At the DFT (r2SCAN) level, monoclinic iodine(V) oxide (I2O5) in P21/c (-1.5% (010) biaxial strain) shows an atomic volume of 15.4 Å3/atom.

According to DFT-PBE, TaAlB4 in Pmmm (remark: without LO-TO splitting) has a highest-frequency Γ mode without LO–TO splitting of 955 cm⁻¹.

At the PET-OMat-S (machine-learned potential) level, cubic Sr2FeCuO6 in Fm-3m shows a Hill shear modulus of 66.26 GPa, an E_VRH of 167.9 GPa, an elastic modulus C11 of 205.4 GPa, an elastic modulus C12 of 77.66 GPa, an elastic modulus C44 of 67.91 GPa and a Voigt-Reuss-Hill Poisson ratio ν_VRH of 0.267.

At the MACE-MPA-0 (machine-learned potential) level, CuAu-ordered Ga2AsSb in P-4m2 (+1.5% uniaxial strain parallel to [001]) shows an atomic volume of 26.8 Å3/atom.

At the DFT (LDA) level, orthorhombic silver metagermanate (Ag2GeO3) in Cmc21 (remark: doubtful: it includes the strain energy of another functional's geometry) shows a ΔHf of -0.97 eV atom⁻¹.

At the PET-OMat-S (machine-learned potential) level, rhombohedral HgMnSSe in R3m shows a Hill shear modulus of 7.45 GPa, an E_VRH of 19.46 GPa, an elastic modulus C11 of 61.86 GPa, an elastic modulus C12 of 15.88 GPa, an elastic modulus C13 of 6.64 GPa and an elastic modulus C33 of 12.80 GPa.

At the DFT-PBE level, cubic Ti2AlO4 in Fd-3m (at a pressure of 3 GPa) shows a DOS within ~0.4 eV of EF of 0.484 states/eV per atom.

According to DFT-PBEsol, orthorhombic Cr3B4 in Immm (+4.5% (100) biaxial strain) has a longest B bond length in the first coordination shell of 1.812 angstrom and an out-of-plane strain ε⊥ for the (100) orientation of -2.777 %.

At the DFT-PBE level, tetragonal Ba2GaSbO6 in P4/mmm shows a ΔHf of -2.10 eV atom⁻¹.

According to DFT-PBEsol, Cs2HgS2 in Pbam (-1.2% biaxial strain in the (010) plane) has a conduction-band effective mass of 0.55 m_0.

According to DFT-PBEsol, B2 ruthenium monoaluminide in Pm-3m has a DOS within ~0.2 eV of EF of 0.782 states/eV per atom and a Fermi velocity averaged over the Fermi surface of 5.575 10⁵ m/s.

At the DFT (r2SCAN) level, hexagonal La5Sb3 in P63/mcm (lattice fixed to that of La5Pb3) shows a DOS within ~0.4 eV of EF of 1.015 states/eV per atom.

According to DFT-PBEsol, VGeSi in F222 has a ΔHf of -0.36 eV atom⁻¹.

According to DFT-PBEsol, Li2TaNbO6 in R-3 (+1% uniaxial strain along [1-100]) has a lattice constant a of 5.204 angstrom, a length of lattice vector c of 13.68 angstrom, a calculated density of 5.992 g cm⁻³, a mean nearest-neighbor separation of 1.984 angstrom, a shortest Ta nearest-neighbour distance of 1.983 angstrom and a longest Ta bond length in the first coordination shell of 1.987 angstrom.

At the SevenNet-0 (machine-learned potential) level, K2NbSbO6 in Fm-3m shows a ΔHf of -2.03 eV atom⁻¹.

At the DFT (r2SCAN) level, tetragonal NbWAl6 in P4/mmm (at a pressure of 8 GPa) shows a lattice constant a of 3.757 angstrom, a length of lattice vector c of 8.259 angstrom, a calculated density of 6.248 g cm⁻³, a mean nearest-neighbor separation of 2.657 angstrom, a shortest Al nearest-neighbour distance of 2.657 angstrom and a longest Al bond length in the first coordination shell of 2.814 angstrom.

According to DFT-PBEsol, tetragonal RhAl3 in P4/mmm (remark: doubtful) has a Fermi velocity averaged over the Fermi surface of 7.216 10⁵ m/s.

At the DFT (r2SCAN) level, hexagonal manganese diboride (MnB2) in P6/mmm (remark: not the ground state; doubtful) shows a lowest zone-center optical phonon frequency (negative if imaginary) of 338.8 cm⁻¹.

Experimentally, unstrained K2Hg3Ge2S8 (C2) has a volume of 25.76 Å³/atom (293 K, diffraction). At the CHGNet 0.3.0 (machine-learned potential) level, beta-K2Hg3Ge2S8 (+3% uniaxial strain parallel to [100]) shows an atomic volume of 28.1 Å3/atom.

At the PET-MAD-S 1.6 (machine-learned potential) level, trigonal InGaP2 in P3m1 shows an atomic volume of 23.0 Å3/atom.

As measured, unstrained Ge (Fd-3m) has a volume of 22.64 Å³/atom (298 K, diffraction). According to DFT-PBE, hexagonal-diamond germanium in P63/mmc (+0.8% uniaxial strain parallel to [11-20]) has an atomic volume of 24.3 Å3/atom.

According to LDA+SOC, rhombohedral MgSnP2 in R3m has an atomic volume of 24.4 Å3/atom.

As measured, CoP (Pnma) has a formation enthalpy of -35 kcal/mol (298 K). At the PET-OMat-S (machine-learned potential) level, orthorhombic cobalt monophosphide (CoP) in Pnma shows a ΔHf of -0.60 eV atom⁻¹.

At the WC level, trigonal lanthanum lutetium oxide (LaLuO3) in P3m1 (remark: doubtful) shows a hole effective mass (harmonic mean over directions) of 1.105 m_0.